According to BEEF-vdW, InGaTeO6 in P312 has a magnetic moment of 0.00 μB per atom. According to r²SCAN, BaPt₃Al₂ in P6/mmm has a calculated density of 11.30 g/cm³, a formation energy with respect to competing phases of 5 meV atom⁻¹, a cohesive energy (E_coh) of 5.41 eV atom⁻¹ and an electronic DOS g(EF) of 0.36 per eV per atom. Experiment gives InSe (R3m) an electronic permittivity of 7 (layered, along c, reflectivity). At the r2SCAN with independent particles and rev-vdW-DF2's gap level, rhombohedral InSe shows an electronic contribution to the relative permittivity at the independent-particle level of 9.80 and a polarization-dependent absorption edge shift of 1.04 eV. According to r2SCAN+rVV10, YBiTa₂O₈ in P2 has a magnetic moment of 0.00 μB per atom. According to r²SCAN, TlUVO₆ in P2₁/c has a calculated density of 6.39 g/cm³, a formation energy with respect to competing phases of -10 meV atom⁻¹ and a cohesive energy (E_coh) of 5.87 eV atom⁻¹. According to HSE, SnNbO₃F in Cc has a calculated VBM–CBM gap of 2.89 eV. According to DD-RSH-CAM with spin-orbit coupling, Mg₉Se₈I₂ in P-3m1 has a calculated DD-RSH-CAM Eg(min. direct) − Eg(fundamental) of 0.29 eV. At the phonons alone in r2SCAN, at 300 K level, ZrBe2H in P-6m2 shows a r2SCAN electron mean free path at 300 K of 9.0 nm.